crystal & symmetry & case & method & remark & result & experimental value \\
\hline
Bi4MgO9 & P2/c & - & derived from HSE06, and from the study of self-trapping (r²SCAN, with the carrier's self-interaction removed), with any spin-orbit correction & - & calculated band gap, with any spin-orbit shift, less the depth of the self-trapped hole's level 1.64 eV & - \\
Th3P4-type As4U3 & - & - & r²SCAN+rVV10 & - & largest atomic moment 2.00 μB; magnetisation 0.45 T; size of the spin polarisation at Fermi level 100 %; lead of parallel spins over the best other order 30 meV per magnetic atom & ordered moment = 1.82 μB (Th3P4 type, for U, net moment along [111]), saturation moment per atom = 0.784 μB (Th3P4 type) \\
CsNdZnTe3 & Cmcm & - & a fit to the RPA's screening (on r²SCAN's bands) & - & inverse range of the screening 1.12 Å⁻¹ & - \\
cubic perovskite potassium niobium oxide & - & - & r²SCANh & - & calculated least direct gap 3.41 eV; density 4.73 g/cm³ & density = 4.634 g/cm³ (cubic perovskite, calculated from crystal structure) \\
Sc11Ga20RuO48 & F222 & - & r²SCAN & - & density 5.35 g/cm³; energy above competing phases 78 meV/atom; cohesive energy 5.63 eV/atom & - \\
MgNY3(100) surface & Pm-3m & - & r²SCAN & - & surface energy 1.0 J/m² & - \\
NaScTe2 & R-3m & - & r²SCAN+rVV10 & - & shear modulus 24 GPa; Young's modulus 59 GPa & - \\
Cu2InO4 & C2/m & - & r²SCAN & - & volume 12 Å³ per atom & - \\
Ag2CdSSnTe3 & Cm & - & r²SCAN+rVV10 & - & calculated least direct gap 0.25 eV; calculated band gap with spin-orbit coupling 0.15 eV & - \\
CaF12Sb2 & P-4m2 & - & HSE06+D3 & - & energy of formation -2.6 eV per atom & - \\
CdMg2Se4Zn & I-42m & - & r²SCAN & - & energy of formation -1.1 eV per atom & - \\
BCo2Fe & Pnma & S_i & r²SCAN & with one B atom pushed out of its site & volume that one added S atom takes up 13.4 Å³ & - \\
α-germanium monoselenide & Pnma & - & HSE06 & - & calculated least direct gap 1.38 eV; calculated band gap with spin-orbit coupling 1.08 eV & smallest direct gap = 1.21 eV (orthorhombic layered, 300 K, photoreflectance), band gap = 1.2 eV (optical) \\
HoN2Ta & R-3m & - & r²SCAN & 4f moments left out & net moment 0.0 μB per atom & - \\
Ba2S3Zn(013) surface & Pnma & - & r²SCAN & - & ionization potential 4.6 eV & - \\
MgBeSe2 & I-42d & - & r²SCAN+rVV10 & - & density 3.76 g/cm³; energy above competing phases 53 meV/atom; cohesive energy 3.93 eV/atom & - \\
Li2Sm2Zn15 & R-3m & (0001) surface & PET-MAD & - & adsorption energy of whole N2 by a learned potential, which relaxed the structures -0.45 eV & - \\
N3Sc2Ti2(11-2) surface & C2/m & - & r²SCAN & - & work function 2.9 eV & - \\
K2CuTaSe4 & Fddd & - & r²SCAN & - & density 4.48 g/cm³; energy above competing phases -9 meV/atom; cohesive energy 4.07 eV/atom & - \\
LiNbF6 & R-3 & - & r²SCAN+rVV10 & - & energy of formation -3.4 eV per atom & - \\
PdTi2W & Fm-3m & - & PBEsol & - & shear modulus 85 GPa; Young's modulus 222 GPa & - \\
SrRhBi2 & Immm & - & r²SCAN & - & bulk modulus 63 GPa & - \\
sodium lutetium germanate & Pnma & - & HSE06 & - & volume 13 Å³ per atom & - \\
Ga4LuNi(010) surface & Cmcm & without spin polarization & r²SCAN & - & work function 4.4 eV & - \\
Ba3MoO6 & P21/c & - & r²SCAN, harmonic & - & lowest optical phonon at Γ (negative if imaginary) by r2SCAN 55 cm⁻¹; highest phonon at Γ without the LO shift by r2SCAN 754 cm⁻¹; lowest phonon among the waves that double the cell (negative if imaginary) by r2SCAN -37 cm⁻¹; most imaginary phonon (negative, or 0 if there is none) by r2SCAN -37 cm⁻¹; top of the phonon spectrum by r2SCAN 754 cm⁻¹ & - \\
rhombohedral AlBiO3 & R3c & - & DD-RSH-CAM with spin-orbit coupling & - & calculated excess of the least direct gap over the band gap by DD-RSH-CAM 0.00 eV & - \\
ScWSi & Pnma & (101) surface, slab: large & r²SCAN & - & adsorption energy of F by r2SCAN -2.71 eV & - \\
Ag4Se8Sn3(10-14) surface & R-3m & - & r²SCAN+rVV10 & - & work function 5.5 eV & - \\
beta-PbO & Pbcm & - & rev-vdW-DF2 & - & energy of formation -1.2 eV per atom & formation enthalpy = -218 kJ/mol, or -1.13 eV/atom (298 K, yellow form) \\
GeSi7O16 & Immm & - & an optimally tuned hybrid (PBE-based) & - & tuned share of exact exchange at short range 32.1 %; spread of the Wannier function that it's tuned on 0.75 Å² & - \\
Pd2AuHg & Fm-3m & (111) surface & RPBE & - & surface energy 0.8 J/m² & - \\
CuZn3InS5 & C2221 & - & HSE06 & - & calculated least direct gap 2.06 eV & - \\